Computed values

Within PET-OMat-S (machine-learned potential), Co_{Cu} in NaCuZrS3 (Cmcm) (1-in-6 replacement) is found to have a substitution energy E_sub of 0.47 eV.
Si substituting for N in Li7AuN2 (Cmmm) (1 in 12) was studied in DFT (PBEsol), where its substitution energy E_sub equals 1.66 eV.
Within HSE06 hybrid DFT, a (100)-oriented surface of NiCu2Si (I-4m2) (7.2 Å thick layer) (remark: doubtful: it includes the strain energy of another functional's geometry) is found to have an E_surf of 1.50 J/m².
Within HSE06 hybrid DFT, Al_{Sb}^0 (next to 2 Ga and 2 In) in InGa2AlSb4 (P-4m2) (cell size N_atoms = 32) is found to have a calculated largest E_g near the Fermi energy of 0.292 eV and a calculated electronic gap between occupied and empty levels of 0.000 eV.
Within vdW-DF-cx, a (100)-oriented surface of TaCo2Ni (I-4m2) (5.4 Å thick layer) is found to have a density of electronic states g(E) within roughly 0.2 eV on either side of the Fermi level of 1.505 states/eV per atom, a spin polarization ratio near the Fermi energy of -31.57 % and a largest on-site spin moment of 1.374 μ_B.
TiTaSn4 (I4/mcm) was studied in MS0, where its density of electronic states g(E) within roughly 0.4 eV on either side of the Fermi level equals 0.575 states/eV per atom.
Sr2AgGa3Al4 (P-4m2) was studied in DFT (PBEsol) (remark: doubtful), where its density of electronic states g(E) within roughly 0.4 eV on either side of the Fermi level equals 0.259 states/eV per atom.
V_{B}^0 in Al3BP2As2 (Pmm2) (relative to the pure elements, supercell of 72 atoms) was studied in r2SCAN+D4, where its defect formation enthalpy ΔH_f equals 1.65 eV.
Within r2SCAN meta-GGA, a (110)-oriented surface of WPt5Zn4 (P4/mmm) (5.9 Å thick layer) is found to have a mean nearest-neighbour (NN) spacing of 2.656 Å, an extent of the slab's atomic coordinates along the surface normal of 4.149 Å and a shortest nearest-neighbor distance of 2.606 Å.
Ag2B2SSe3 (C2) was studied in r2SCAN meta-GGA, where its ΔH_f equals -0.18 eV atom⁻¹.
Within DFT (PBEsol), V_{As}^0 (site 1 of 2) in RbKPb2As2 (P3m1) (relative to the pure elements, supercell of 24 atoms) is found to have a defect formation enthalpy ΔH_f of 1.26 eV.
The (11-20) surface of LaCo2 (P6/mmm) (3.9 Å film) was studied in r2SCAN meta-GGA, where its work function Φ equals 3.33 eV.
The (100) surface of AuAsO3 (C2/m) (9.7 Å film) was studied in r2SCAN+rVV10, where its E_vac − E_VBM equals 5.82 eV.
A neutral Au vacancy (next to 12 Au) in VAu4 (Fmmm) (30-atom cell, V-rich) was studied in MACE-MPA-0 (machine-learned potential), where its defect formation enthalpy ΔH_f equals 0.45 eV.
Se_{B} (9-fold site) in Nb3B4 (C2/m) (1-in-20 replacement) was studied in PET-MAD-S 1.6 (machine-learned potential), where its substitution energy E_sub equals 4.00 eV.
Within HSE06 hybrid DFT, Au_{Pd} in PdAg5 (Cmmm) (1-in-6 replacement) (remark: doubtful) is found to have a substitution energy E_sub of 0.30 eV.
Ba2BiNbO6 (R-3) was studied in HSE06 hybrid DFT, where its calculated largest E_g near the Fermi energy equals 3.191 eV and its calculated electronic gap between occupied and empty levels equals 3.191 eV. As measured, Ba2BiNbO6 (double perovskite, R-3) has a band gap of 2.8 eV (film, 300 K, UV-vis-NIR absorption).
Within MACE-MPA-0 (machine-learned potential), a (10-10)-oriented surface of V2W (P63/mmc) (8.5 Å thick layer) is found to have an E_surf of 2.78 J/m².
Within r2SCAN meta-GGA, ZrTiAg8 (C2/m) is found to have a mean interatomic distance between zirconium and its 12 nearest neighbouring atoms of 2.928 Å and a mean interatomic distance between titanium and its 12 nearest neighbouring atoms of 2.915 Å.
Within r2SCAN meta-GGA, Ti4PdAu (P4/mmm) is found to have a calculated band gap of 0.00 eV.
Sn3O4 (P21/c) was studied in HSE06+D3, where its unit-cell parameter a equals 8.151 Å, its lattice parameter b equals 4.853 Å, its c-axis lattice parameter equals 5.765 Å, its mass density equals 6.137 g/cm³, its mean nearest-neighbour (NN) spacing equals 2.065 Å and its β (conventional cell) equals 94.45 degrees.
Within HSE06 hybrid DFT, a (010)-oriented surface of Cs2HOCl (P21/m) (9.3 Å thick layer) is found to have an electron affinity χ of 1.10 eV.
Within DFT (PBEsol), Ga_{Zn} (site 2 of 2) in CdZn2Te3 (C2221) (1-in-8 replacement) (remark: doubtful: it relaxed to a cell whose proportions differ from the given one's by over 8%) is found to have a substitution energy E_sub of 0.92 eV.
V_{O}^0 (site 3 of 3) in Hf3ZrO8 (C2/m) (cell size N_atoms = 36) was studied in DFT (PBEsol), where its calculated largest E_g near the Fermi energy equals 2.539 eV and its calculated electronic gap between occupied and empty levels equals 0.907 eV.